First-principles data

At the DFT (LDA) level, nitrogen replacing oxygen (N_{O}) (2-fold site) in HgGeO3 [R32] (1 in every 18 substituted) shows a DOS within ~0.4 eV of E_F of 0.162 states/eV per atom.
According to PET-OMat-S (machine-learned potential), a neutral vacancy on the calcium sublattice (V_{Ca}) in CaGa2 [P63/mmc] (gallium-rich, 24 atoms/cell) has an E_form of 0.41 eV.
At the PET-OMat-S+D3(BJ) (machine-learned potential) level, a free-standing 2D crystal of Hf2ZrSe6 [C2/m] (N = 3 layers) shows a cleavage energy of 0.46 J/m2.
At the DFT-PBE level, aluminum replacing iron (Al_{Fe}) (3-fold site) in ScBiFe2O6 [R3] (1 in every 8 substituted) (remark: doubtful) shows a theoretical widest band gap in the vicinity of the Fermi level of 0.842 eV and a theoretical HOMO-LUMO gap of 0.842 eV.
At the DFT-PBE level, a (010)-oriented film of TiSi (~7 Å thick, outermost Si replaced by Al) shows a nearest-neighbor distance averaged over all atoms of 2.528 Å, a geometric thickness (center to center of the outermost atoms) of 6.155 Å and a nearest-neighbour distance from a substitution site to the rest of the slab of 2.662 Å.
According to vdW-DF2, InGaAlN3 [P3m1] (remark: doubtful: it includes the strain energy of another functional's geometry) has an E_form of -0.61 eV/atom.
At the DFT-r2SCAN level, TiGeSi2O8 [C2] (remark: doubtful) shows an electron effective mass of 5.91 m_0.
At the DFT-PBE level, GeSiSO3 [P1] shows an energy relative to the composition-weighted average of GeSiO4 and GeSiS4 in their I-4 forms of 37.77 meV atom⁻¹.
At the DFT-PBE level, a Cu3BrI2(100) slab [Imm2] (4.2 Å thick film) shows a theoretical VBM–CBM gap of 1.79 eV.
According to MACE-MPA-0+D3(BJ) (machine-learned potential), a neutral vacancy on the aluminum sublattice (V_{Al}) (site 2 of 5) in Al5P4As [R3m] (70-atom supercell, referenced to the pure elements) has an E_form of 3.12 eV.
At the MACE-MPA-0 (machine-learned potential) level, SrBi2O6 [P-31m] shows a V/N of 16.8 Å^3/atom. Experiment gives it a volume of 15.77 Å³/atom (diffraction).
At the DFT-r2SCAN level, the (100) surface of TiPtSiGe [Pmn21] (5.4 Å film) shows a work function of 4.61 eV.
According to HSE06@PBE, a neutral O vacancy (site 4 of 4) in Y2TaNbO8 [C2] (24-atom cell) has a theoretical widest band gap in the vicinity of the Fermi level of 3.478 eV and a theoretical HOMO-LUMO gap of 2.020 eV.
At the DFT-PBEsol level, neutral interstitial oxygen (O_{i}) in Ga3AlN4 [Pm] (32 atoms per supercell) shows a maximum host-atom displacement of 0.615 Å.
According to DFT-PBEsol, BaCu2Se2 [I4/mmm] has an a-axis lattice constant of 3.992 Å and a length of lattice vector c of 12.93 Å. When it is measured, a = 4.04, c = 13.185 Å (diffraction).
According to DFT (LDA), selenium replacing tellurium (Se_{Te}) in LiSbTe2 [P-421m] (1 in every 16 substituted) (remark: doubtful: it includes the strain energy of another functional's geometry) has a substitution energy E_sub of -0.42 eV.
According to DFT-PBEsol, a TaNbN(100) slab [P4/nmm] (6.2 Å thick film) has a work function of 3.70 eV.
According to rev-vdW-DF2, CoWP [Pnma] (remark: doubtful: it includes the strain energy of another functional's geometry) has an E_form of -0.46 eV/atom.
According to PBE+D3(BJ), a free-standing 2D crystal of VPt2Se6 [C2/m] (1-layer slab) (remark: doubtful: the cell's symmetry or starting geometry may have kept it from a lower structure) has a DOS within ~0.2 eV of E_F of 0.585 states/eV per atom, a spin polarization P close to the Fermi level of 76.12 % and a largest on-site spin moment of 1.254 μB.
At the DFT-PBEsol level, an InGaS3(010) slab [Cc] (10.0 Å thick film) shows an electron affinity of 5.08 eV.
At the PET-OMat-S (machine-learned potential) level, Fe2GaN3 [Imm2] shows a V/N of 10.4 Å^3/atom.
According to DFT-r2SCAN, TaNb5N6 [P-62m] has a V/N of 10.8 Å^3/atom.
According to DFT-r2SCAN, a neutral vacancy on the tungsten sublattice (V_{W}) in 2H-WSe2 [P63/mmc] (24 atoms per supercell) (remark: doubtful: the moment doesn't fit the electron count, so bands are partly filled on this k-mesh) has a net μ_spin per cell of 1.868 μB and a largest on-site spin moment of 0.241 μB.
According to SevenNet-l3i5+D3(BJ) (machine-learned potential), YPb2TaO6 [Amm2] has a V/N of 15.7 Å^3/atom.
At the PET-OMAD-S (machine-learned potential) level, a trigonal Te(10-11) slab [P3121] (9.5 Å thick film) shows a specific surface energy of 0.10 J/m2.
At the DFT-PBEsol level, germanium replacing aluminum (Ge_{Al}) (8-fold site) in TiCo2Al2 [I4mm] (doped with 25% germanium) shows an a-axis lattice constant of 2.770 Å, a length of lattice vector c of 16.29 Å, an average distance from the impurity site to the 8 nearest atoms of 2.431 Å and a relative change in volume per atom of 0.368 %.
According to optB88-vdW, a (110)-oriented film of ScS (~11 Å thick, outermost Sc replaced by In) has a DOS within ~0.2 eV of E_F of 0.346 states/eV per atom.
At the DFT-PBE level, GaAlB2N4 [P3m1] shows a bulk modulus of 235 GPa.
At the DFT-PBE level, a zinc-blende GaSb(110) slab [F-43m] (13.2 Å thick film) shows a specific surface energy of 0.45 J/m2.
According to DFT-PBEsol, a neutral Al vacancy in B2 RuAl [Pm-3m] (32-atom cell, Al-rich) has an E_form of 4.58 eV.
At the DFT-PBE level, a Mg3F2Br4(100) slab [I4/mmm] (11.8 Å thick film) shows an electron affinity of 3.84 eV.
At the DFT-HSE06 level, a zinc-blende BN(110) slab (6.4 Å thick film) shows a VBM depth below vacuum of 7.47 eV.